Simulation summary

| Formula | Space group | Case | observed | Theory | Remark | Result |
|---|---|---|---|---|---|---|
| Zr$_2$SSe$_2$Te | P3m1 | Te-site I (site 2 of 2), site fraction 1/8 | - | PBE+D3(BJ) | - | substitution energy E$_{sub}$ -1.0 eV |
| rock-salt TiN | Fm$\bar{3}$m | (0 0 1) surface plane, 6.3 Å slab | TiN (Fm-3m): work function = 3.74 eV (approximate value) | BLYP | - | work function φ 2.7 eV |
| GeSi2N4 | Cc | neutral Si vacancy (site 2 of 2), 28-atom cell, from the pure elements | - | LAK | doubtful: it includes the strain energy of another functional's geometry | energy of formation 10.0 eV |
| 4H diamond (C) | P63/mmc | - | C (phase not stated): density = 3.52 g/cm³ (denser of two forms listed) | PBE | - | lattice parameter along the a axis 2.519 Å; cell parameter along the c axis 8.308 Å; volumetric mass density 3.494 g/cc; mean nearest-neighbour distance 1.545 Å; average distance between C and its 4 nearest neighbours 1.548 Å |
| ScIn$_2$GaO$_6$ | P$\bar{6}$m2 | (11$\bar{2}$0) surface plane, 3.4 Å slab | - | SevenNet-l3i5 (machine-learned potential) | - | γ$_{surf}$ 0.8 J/m^2 |
| Cd2SSe | P4/mmm | (110) surface, 8.3 Å film | - | PBE+D3 | doubtful | work function φ 5.1 eV |
| ordered MoS$_{0.5}$Se$_{1.5}$ | P2$_1$/m | sheet, 1L | - | GLLB-SC | - | m$_h$* (harmonic average over directions) 0.634 m0 |
| Mn$_3$Ir | - | (0001) film, approx. thickness 8 Å, Al instead of the outermost Mn | - | PW91 | - | density of states N(E) averaged over approximately E$_F$ ± 0.2 eV 0.854 states/eV per atom |
| In4Al2P5Sb | Pm | - | - | PET-OMat-S+D3(BJ) (machine-learned potential) | - | V/N 25 Å^3/atom |
| MgZn3O4 | Pm | - | MgZn3O4 (alloy, P63mc): band gap = 3.83 eV (film, optical absorption) | r2SCAN | - | theoretical E$_g$ 1.8 eV |
| KY$_2$CuS$_4$ | Cmcm | - | - | PBE | - | theoretical maximum bandgap in the neighbourhood of the Fermi energy 0.931 eV; theoretical energy of the lowest unoccupied state relative to the highest occupied state 0.931 eV |
| K3Ta2NbO9 | P-3m1 | neutral O vacancy (next to 2 Ta), 30-atom cell | - | PBE | - | avg. 1NN radial relaxation around the defect (+ outward, − inward) 0.190 Å; largest host-atom relaxation distance 0.191 Å |
| LuLaTe$_6$ | Amm2 | - | - | optB88-vdW | - | theoretical E$_g$ 0.0 eV |
| Co9S8 | I4/mmm | Mn substituting for Co (7-fold site), 1 in 18 | - | PBE | - | lattice parameter along the a axis 6.932 Å; cell parameter along the c axis 9.808 Å; average nearest-neighbor distance at the 7-coordinate dopant site 2.322 Å; change in cell volume per atom 0.423 % |
| stannite Cu$_2$CdGeSe$_4$ | - | (1 0 0) surface plane, 5.7 Å slab | - | r2SCAN | doubtful: it includes the strain energy of another functional's geometry | γ$_{surf}$ 0.7 J/m^2 |
| InGa$_2$Al$_3$As$_5$P | Cm | - | - | PBEsol | - | volumetric mass density 4.428 g/cc; mean nearest-neighbour distance 2.437 Å; lattice parameter along the a axis 14.98 Å; b-axis length 4.023 Å; cell parameter along the c axis 9.583 Å; interaxial angle β in the conventional cell 105.8 ° |